Calculated properties

crystal & symmetry & functional & remark & formation energy [eV per atom] & experiment \\
\hline
Zr3Ti3Ge2Si & P-62m & rMS-RPBEl & - & -0.83 & - \\
orthorhombic PbHg2ZnTeS3 & Pmm2 & r²SCAN & - & -0.41 & - \\
tetragonal BeHg3S4 & I-42m & DFT-LDA & doubtful: it includes the strain energy of another functional's geometry & -0.48 & - \\
rhombohedral La2AsBi & R-3m & MS-PBEl & - & -1.36 & - \\
rhombohedral InAl4P2Sb3 & R3m & PET-OMat-S (machine-learned potential) & - & -0.20 & - \\
CdB2GeO6 & R-3 & GGA-PBEsol & - & -2.03 & - \\
orthorhombic MgPt2In & Cmcm & r2SCAN+D3(BJ)+SOC & - & -0.71 & - \\
CdTa3B8 & P6/mmm & HSE & - & -0.44 & - \\
Hf2ZrAlC4 & Pmmm & AM05 & - & -0.48 & - \\
SiO2 & C2/m & GGA-PBEsol & - & -2.74 & SiO2 (amorphous): formation enthalpy -903.49 kJ/mol (298.15 K) \\
tetragonal RhCu & P4mm & vdW-DF & - & 0.05 & - \\
Cu2PbTe3 & Imm2 & r2SCAN+SOC & - & -0.13 & - \\
Zn6SeTe5 & P-4m2 & r²SCAN & - & -0.60 & - \\
tetragonal HgZnSn2Sb4 & I-4 & GGA-PBEsol & - & 0.02 & - \\
trigonal Ce2N2S & P-3m1 & RPA@r2SCAN & - & -1.90 & - \\
orthorhombic HfTaCoNi & Amm2 & r2SCAN-L & - & -0.33 & - \\
tetragonal SrYRu2Ge2 & P4mm & HSE & doubtful: it includes the strain energy of another functional's geometry & -0.67 & - \\
tetragonal Ag2ZnGeSe4 & I-4 & HSE & - & -0.45 & - \\
rhombohedral AuInSe2 & R3m & r²SCAN & - & -0.20 & - \\
rhombohedral HgCd3S2Se2 & R3m & WC & - & -0.52 & - \\
monoclinic PdSnSeS2 & C2/m & r2SCAN+rVV10 & - & -0.45 & - \\
monoclinic ZrTiHfS6 & Cm & MACE-MPA-0+D3(BJ) (machine-learned potential) & - & -1.56 & - \\
tetragonal NaLiTe & P42/mmc & TPSS & - & -0.99 & - \\
tetragonal Li2La4Pd3Pt3 & I4/mmm & optB88-vdW & doubtful: it includes the strain energy of another functional's geometry & -0.86 & - \\
trigonal HfSnPtS6 & P3m1 & GGA-PBEsol & doubtful: it includes the strain energy of another functional's geometry & -0.84 & - \\
Ti4W & R-3m & DFT-LDA & - & 0.01 & - \\
tetragonal ordered Sc0.5In0.5N & P4/nmm & GGA-PBEsol & - & -0.92 & - \\
tetragonal LuPO4 (lutetium(III) phosphate) & P4/nbm & AM05 & - & -2.84 & LuPO4 (I41/amd): formation enthalpy -1956 kJ/mol, or -3.378 eV/atom (powder, 298.15 K, oxide-melt solution calorimetry) \\
SiGeS2Se2 & Imma & SCAN & doubtful: it includes the strain energy of another functional's geometry & -0.46 & - \\
orthorhombic ordered MgSe0.25Te0.75 & Cmmm & r²SCAN & - & -1.07 & - \\
tetragonal ScTaAu8 & P4/m & GGA-PBEsol & - & -0.33 & - \\
tetragonal LaRhP & I41md & PET-OMat-S (machine-learned potential) & - & -1.27 & - \\